Simulation summary

Zn2GeSiP4 (space group #82) | r2SCAN, quasi-harmonic to first order | mean linear thermal expansion coefficient at room temperature from r2SCAN: 5.8 ×10⁻⁶ K⁻¹ | mean αL (r²SCAN, 300–1000 K): 6.8 ×10⁻⁶ K⁻¹ | Grüneisen γ (300 K, r²SCAN): 0.84 | constant-volume thermal pressure coefficient at room temperature from the r2SCAN functional: 1.52 MPa/K
Cu4TiTe4 (space group #121) | r2SCAN, quasi-harmonic to first order | mean linear thermal expansion coefficient at room temperature from r2SCAN: 14.3 ×10⁻⁶ K⁻¹ | mean αL (r²SCAN, 300–1000 K): 14.8 ×10⁻⁶ K⁻¹ | Grüneisen γ (300 K, r²SCAN): 1.44 | constant-volume thermal pressure coefficient at room temperature from the r2SCAN functional: 2.39 MPa/K
SiSeS (space group #14) | r2SCAN+rVV10, quasi-harmonic to first order | mean linear thermal expansion coefficient at room temperature from r2SCAN: 17.0 ×10⁻⁶ K⁻¹ | mean αL (r²SCAN, 300–1000 K): 17.5 ×10⁻⁶ K⁻¹ | Grüneisen γ (300 K, r²SCAN): 0.57 | constant-volume thermal pressure coefficient at room temperature from the r2SCAN functional: 0.82 MPa/K
delta′-Ti2N | r2SCAN, quasi-harmonic to first order | mean linear thermal expansion coefficient at room temperature from r2SCAN: 5.0 ×10⁻⁶ K⁻¹ | mean αL (r²SCAN, 300–1000 K): 6.24 ×10⁻⁶ K⁻¹ | Grüneisen γ (300 K, r²SCAN): 1.10 | constant-volume thermal pressure coefficient at room temperature from the r2SCAN functional: 2.82 MPa/K
CrVO4-type InVO4 | r2SCAN, quasi-harmonic to first order | mean linear thermal expansion coefficient at room temperature from r2SCAN: 4.8 ×10⁻⁶ K⁻¹ | mean αL (r²SCAN, 300–1000 K): 6.0 ×10⁻⁶ K⁻¹ | Grüneisen γ (300 K, r²SCAN): 0.52 | constant-volume thermal pressure coefficient at room temperature from the r2SCAN functional: 1.15 MPa/K
ScCo2Sn2 (space group Pmmn) | r2SCAN, quasi-harmonic to first order | mean linear thermal expansion coefficient at room temperature from r2SCAN: 12.5 ×10⁻⁶ K⁻¹ | mean αL (r²SCAN, 300–1000 K): 13.0 ×10⁻⁶ K⁻¹ | Grüneisen γ (300 K, r²SCAN): 1.62 | constant-volume thermal pressure coefficient at room temperature from the r2SCAN functional: 3.63 MPa/K
Cu2BeGeSe4 (space group #82) | r2SCAN, quasi-harmonic to first order | mean linear thermal expansion coefficient at room temperature from r2SCAN: 10.2 ×10⁻⁶ K⁻¹ | mean αL (r²SCAN, 300–1000 K): 11.1 ×10⁻⁶ K⁻¹ | Grüneisen γ (300 K, r²SCAN): 1.16 | constant-volume thermal pressure coefficient at room temperature from the r2SCAN functional: 2.16 MPa/K
beta-Lu2Si2O7 | r2SCAN, quasi-harmonic to first order | mean linear thermal expansion coefficient at room temperature from r2SCAN: 2.0 ×10⁻⁶ K⁻¹ | mean αL (r²SCAN, 300–1000 K): 3.13 ×10⁻⁶ K⁻¹ | Grüneisen γ (300 K, r²SCAN): 0.41 | constant-volume thermal pressure coefficient at room temperature from the r2SCAN functional: 0.92 MPa/K [experiment: linear thermal expansion coefficient 5.4 10⁻⁶/K (polycrystal, 295 to 1523 K, dilatometry up to 1250 °C)]
ScMg2Al (space group #47) | r2SCAN, quasi-harmonic to first order | mean linear thermal expansion coefficient at room temperature from r2SCAN: 15.3 ×10⁻⁶ K⁻¹ | mean αL (r²SCAN, 300–1000 K): 16.5 ×10⁻⁶ K⁻¹ | Grüneisen γ (300 K, r²SCAN): 1.398 | constant-volume thermal pressure coefficient at room temperature from the r2SCAN functional: 2.61 MPa/K
Sr2MnAs2 (space group #72) | r2SCAN+rVV10, quasi-harmonic to first order | mean linear thermal expansion coefficient at room temperature from r2SCAN: 13.1 ×10⁻⁶ K⁻¹ | mean αL (r²SCAN, 300–1000 K): 13.4 ×10⁻⁶ K⁻¹ | Grüneisen γ (300 K, r²SCAN): 1.31 | constant-volume thermal pressure coefficient at room temperature from the r2SCAN functional: 1.93 MPa/K
VAs (space group #63) | r2SCAN, quasi-harmonic to first order | mean linear thermal expansion coefficient at room temperature from r2SCAN: 11.0 ×10⁻⁶ K⁻¹ | mean αL (r²SCAN, 300–1000 K): 11.6 ×10⁻⁶ K⁻¹ | Grüneisen γ (300 K, r²SCAN): 1.40 | constant-volume thermal pressure coefficient at room temperature from the r2SCAN functional: 3.27 MPa/K
TiFeSb (space group F-43m) | r2SCAN, quasi-harmonic to first order | mean linear thermal expansion coefficient at room temperature from r2SCAN: 10.05 ×10⁻⁶ K⁻¹ | mean αL (r²SCAN, 300–1000 K): 10.6 ×10⁻⁶ K⁻¹ | Grüneisen γ (300 K, r²SCAN): 1.37 | constant-volume thermal pressure coefficient at room temperature from the r2SCAN functional: 2.98 MPa/K
hexagonal FeInO3 | r2SCAN, quasi-harmonic to first order | mean linear thermal expansion coefficient at room temperature from r2SCAN: 5.9 ×10⁻⁶ K⁻¹ | mean αL (r²SCAN, 300–1000 K): 7.3 ×10⁻⁶ K⁻¹ | Grüneisen γ (300 K, r²SCAN): 1.16 | constant-volume thermal pressure coefficient at room temperature from the r2SCAN functional: 3.22 MPa/K
β-Sr2SiO4 | r2SCAN, quasi-harmonic to first order | mean linear thermal expansion coefficient at room temperature from r2SCAN: 10.9 ×10⁻⁶ K⁻¹ | mean αL (r²SCAN, 300–1000 K): 12.1 ×10⁻⁶ K⁻¹ | Grüneisen γ (300 K, r²SCAN): 1.32 | constant-volume thermal pressure coefficient at room temperature from the r2SCAN functional: 2.91 MPa/K
SmPdSb2 (space group #129) | r2SCAN, quasi-harmonic to first order | mean linear thermal expansion coefficient at room temperature from r2SCAN: 14.61 ×10⁻⁶ K⁻¹ | mean αL (r²SCAN, 300–1000 K): 14.7 ×10⁻⁶ K⁻¹ | Grüneisen γ (300 K, r²SCAN): 1.87 | constant-volume thermal pressure coefficient at room temperature from the r2SCAN functional: 3.17 MPa/K
eta-Mo3Mn3C | r2SCAN, quasi-harmonic to first order | mean linear thermal expansion coefficient at room temperature from r2SCAN: 8.2 ×10⁻⁶ K⁻¹ | mean αL (r²SCAN, 300–1000 K): 9.1 ×10⁻⁶ K⁻¹ | Grüneisen γ (300 K, r²SCAN): 1.53 | constant-volume thermal pressure coefficient at room temperature from the r2SCAN functional: 4.31 MPa/K
K2MnSe2 (space group #72) | r2SCAN+rVV10, quasi-harmonic to first order | mean linear thermal expansion coefficient at room temperature from r2SCAN: 20.9 ×10⁻⁶ K⁻¹ | Grüneisen γ (300 K, r²SCAN): 1.18 | constant-volume thermal pressure coefficient at room temperature from the r2SCAN functional: 1.60 MPa/K
In7Te10 (space group #155) | r2SCAN+rVV10, quasi-harmonic to first order | mean linear thermal expansion coefficient at room temperature from r2SCAN: 8.5 ×10⁻⁶ K⁻¹ | mean αL (r²SCAN, 300–1000 K): 8.7 ×10⁻⁶ K⁻¹ | Grüneisen γ (300 K, r²SCAN): 0.45 | constant-volume thermal pressure coefficient at room temperature from the r2SCAN functional: 0.50 MPa/K
Zr6Fe16Si7 (space group #139) | r2SCAN, quasi-harmonic to first order | mean linear thermal expansion coefficient at room temperature from r2SCAN: 10.4 ×10⁻⁶ K⁻¹ | mean αL (r²SCAN, 300–1000 K): 11.1 ×10⁻⁶ K⁻¹ | Grüneisen γ (300 K, r²SCAN): 1.56 | constant-volume thermal pressure coefficient at room temperature from the r2SCAN functional: 4.39 MPa/K
La2Al2Pb3 (space group #12) | r2SCAN, quasi-harmonic to first order | mean linear thermal expansion coefficient at room temperature from r2SCAN: 15.66 ×10⁻⁶ K⁻¹ | mean αL (r²SCAN, 300–1000 K): 16.1 ×10⁻⁶ K⁻¹ | Grüneisen γ (300 K, r²SCAN): 1.70 | constant-volume thermal pressure coefficient at room temperature from the r2SCAN functional: 2.37 MPa/K
CoCu3Al4 (space group P4/mmm) | r2SCAN, quasi-harmonic to first order | mean linear thermal expansion coefficient at room temperature from r2SCAN: 14.0 ×10⁻⁶ K⁻¹ | mean αL (r²SCAN, 300–1000 K): 15.0 ×10⁻⁶ K⁻¹ | Grüneisen γ (300 K, r²SCAN): 2.00 | constant-volume thermal pressure coefficient at room temperature from the r2SCAN functional: 5.95 MPa/K
Pb3GeO5 (space group #4) | r2SCAN, quasi-harmonic to first order | mean linear thermal expansion coefficient at room temperature from r2SCAN: 11.4 ×10⁻⁶ K⁻¹ | mean αL (r²SCAN, 300–1000 K): 12.0 ×10⁻⁶ K⁻¹ | Grüneisen γ (300 K, r²SCAN): 0.51 | constant-volume thermal pressure coefficient at room temperature from the r2SCAN functional: 1.02 MPa/K
MnPd2 (space group Pnma) | r2SCAN, quasi-harmonic to first order | mean linear thermal expansion coefficient at room temperature from r2SCAN: 12.88 ×10⁻⁶ K⁻¹ | mean αL (r²SCAN, 300–1000 K): 13.3 ×10⁻⁶ K⁻¹ | Grüneisen γ (300 K, r²SCAN): 2.17 | constant-volume thermal pressure coefficient at room temperature from the r2SCAN functional: 5.80 MPa/K
YCu2 (space group #74) | r2SCAN, quasi-harmonic to first order | mean linear thermal expansion coefficient at room temperature from r2SCAN: 15.67 ×10⁻⁶ K⁻¹ | mean αL (r²SCAN, 300–1000 K): 16.1 ×10⁻⁶ K⁻¹ | Grüneisen γ (300 K, r²SCAN): 1.71 | constant-volume thermal pressure coefficient at room temperature from the r2SCAN functional: 3.92 MPa/K